Simulation summary

formula, symmetry, system, theory, V/N [Å³ per atom], experimental value
tetragonal ordered CrMn2Ge0.5Si0.5C, I-42m, -, r2SCAN meta-GGA, 12, -
Gd2HfO5, Cmcm, -, r2SCAN meta-GGA, 16, -
tetragonal Cu3Sb2, P4/nmm, -, r2SCAN+rVV10, 18, -
trigonal Fe4In2O9, P-3c1, -, r2SCAN meta-GGA, 11, -
rhombohedral PtTi4N3, R-3m, -, r2SCAN meta-GGA, 11, -
monoclinic ScZr3N5, C2/m, -, r2SCAN+rVV10, 12, -
TlFeTe2, P21/c, -, r2SCAN+rVV10, 32, -
monoclinic Tc5RuSb, P2_1/m, -, r2SCAN meta-GGA, 15, -
Cr2NbN2, P-3, no spin, r2SCAN+rVV10, 11, -
monoclinic Pd11Si4F4, P2_1, no spin, r2SCAN meta-GGA, 17, -
cubic WReO6, Fm-3m, no spin, r2SCAN+U, 13, -
triclinic In6B, P1, -, r2SCAN meta-GGA, 26, -
monoclinic LiSbBr4, P2/m, -, r2SCAN+rVV10, 29, -
tetragonal Mg2FePdGe2, P4/nmm, -, r2SCAN meta-GGA, 17, -
Cr2IrSe5, C2/m, -, r2SCAN+rVV10, 20, -
trigonal TiO2, P-3m1, -, r2SCAN+rVV10, 12, TiO2 (P42/mnm): volume = 10.38 Å³/atom (diffraction)